{"formula": "KNa5P2O8", "sg": "P21", "xc": "HSE06", "computed band gap [eV]": 5.78}
{"formula": "Ru4CuLiO8", "sg": "F-43m", "xc": "r2SCAN", "bulk modulus [GPa]": 158}
{"formula": "Al5Ga", "sg": "P63/mmc", "xc": "r²SCAN, for the best-conducting or the mean polarisation", "energy of the lowest plasmon for the best-conducting or the mean polarisation [eV]": 15.38}
{"formula": "Pb2SeS", "sg": "R-3m", "case": "temperature: 600, bands: hse06, carriers: holes, doping: 19", "xc": "strained cells' stresses (r²SCAN+rVV10)", "longitudinal modulus, as AMSET was given it [GPa]": 99}
{"formula": "ScSe2", "sg": "C2/m", "xc": "r2SCAN", "net magnetic moment [μB per atom]": 0.00}
{"formula": "(0 0 1)-oriented InAg5Nb2Mg2 surface", "sg": "P4mm", "case": "same orientation, cut at a different position", "xc": "PBEsol", "surface energy [J/m²]": 1.15}
{"formula": "MoLi3O4", "sg": "Pc", "xc": "r²SCAN+U", "shear modulus [GPa]": 53, "Young's modulus [GPa]": 131}
{"formula": "Cs2YbCdF6", "sg": "Fm-3m", "xc": "r2SCAN", "bulk modulus [GPa]": 57}
{"formula": "Bi4Pb5Ge2Te13", "sg": "P-1", "xc": "HSE06", "computed band gap [eV]": 0.97}
{"formula": "Rb4Ba3Bi(CO3)4SeF3", "sg": "Pmm2", "xc": "rev-vdW-DF2", "formation energy [eV per atom]": -2.19}
{"formula": "PrNa2AsSeS3", "sg": "P21", "xc": "r²SCAN+rVV10", "volume [Å³ per atom]": 24.1}
{"formula": "Lu2SiO5", "sg": "P21/c", "measured": "volume 12.04 Å³/atom (diffraction)", "xc": "r2SCAN", "volume [Å³ per atom]": 12.1}
{"formula": "Sn2BaP2", "sg": "R-3m", "xc": "r²SCAN+rVV10", "formation energy [eV per atom]": -0.61}
{"formula": "RaTiO3", "sg": "P4mm", "xc": "r2SCAN", "net magnetic moment [μB per atom]": 0.00}
{"formula": "Ti4N4F", "sg": "I4/mmm", "xc": "r2SCAN", "shear modulus [GPa]": 147, "Young's modulus [GPa]": 369}
{"formula": "In2GeS", "sg": "Pna21", "xc": "HSE06", "computed band gap [eV]": 0.71}
{"formula": "(1 1 2)-oriented AlGa4Co surface", "sg": "I4/mcm", "case": "NSP calculation", "xc": "r2SCAN", "surface energy [J/m²]": 1.08}
{"formula": "palladium(II) chloride (PdCl2)", "sg": "P21/c", "xc": "r2SCAN", "bulk modulus [GPa]": 18}
{"formula": "Cs6BeBi2Te", "sg": "R-3m", "case": "temperature: 300", "xc": "r²SCAN+rVV10", "lattice thermal conductivity along c at 300 K by the Boltzmann equation in r2SCAN [W/(m K)]": 0.43}
{"formula": "(1 1 0)-oriented PdNiFe2 surface", "sg": "P4/mmm", "xc": "r2SCAN", "work function [eV]": 4.53}
{"formula": "TiGeO4", "sg": "Cmmm", "case": "temperature: 300", "xc": "Boltzmann equation in PET-MAD, on a structure that the potential relaxed and DFT didn't", "share of the lattice thermal conductivity that is tunnelling between modes at 300 K by the Boltzmann equation in a learned potential [%]": 3.00, "share of the heat-carrying phonons' scattering that is by four-phonon collisions at 300 K by the Boltzmann equation in a learned potential [%]": 7.0, "free path beyond which half of the heat is carried at 300 K by the Boltzmann equation in a learned potential [nm]": 20.1, "lattice thermal conductivity along a at 300 K by the Boltzmann equation in a learned potential [W/(m K)]": 15.31, "lattice thermal conductivity along b at 300 K by the Boltzmann equation in a learned potential [W/(m K)]": 12.56, "lattice thermal conductivity along c at 300 K by the Boltzmann equation in a learned potential [W/(m K)]": 25.18}
{"formula": "Zn2HgAg2", "sg": "P4/mbm", "xc": "r²SCAN+rVV10", "density [g/cm³]": 10.84, "energy above competing phases [meV/atom]": 75, "cohesive energy [eV/atom]": 2.06, "states at Fermi level [per eV per atom]": 0.18}
{"formula": "Ti16O31", "sg": "Cm", "xc": "PBEsol+U", "remark": "without LO-TO splitting", "highest zone-center phonon frequency [cm⁻¹]": 861}
{"formula": "(0 1 0)-oriented Sc2TmLaO6 surface", "sg": "Pmc21", "xc": "r2SCAN", "surface energy [J/m²]": 1.32}